| crystal | symmetry | functional | result | measured |
|---|---|---|---|---|
| potassium scandium oxide (KScO2) | #166 | DFT-r2SCAN | theoretical minimum direct band gap 4.66 eV | - |
| sodium platinum carbide (Na2PtC2) | #164 | DFT-HSE06 | theoretical minimum direct band gap 1.00 eV | - |
| lithium palladium chloride (Li2PdCl6) | #162 | r2SCAN+rVV10 | theoretical minimum direct band gap 1.02 eV | - |
| RbGaTe2 | I4/mcm | DFT-HSE06 | theoretical minimum direct band gap 1.92 eV | - |
| Rb-Pt-Bi compound Rb4PtBi2 | #12 | DFT-HSE06 | theoretical minimum direct band gap 0.22 eV | - |
| Nb2WO6(SeO4)2 | #5 | HSE06+D3 | theoretical minimum direct band gap 4.43 eV; D_calc 4.61 g/cm³; energy relative to the most stable decomposition products 78 meV atom⁻¹ | - |
| GaAlO3 | R3c | DFT-HSE06 | theoretical minimum direct band gap 5.97 eV | GaAlO3 (alloy, R-3c): band gap = 6.45 eV (film, XPS energy-loss onset) |
| cesium magnesium chloride (CsMgCl3) | #194 | r2SCAN+rVV10 | theoretical minimum direct band gap 6.15 eV | band gap = 8.5 eV |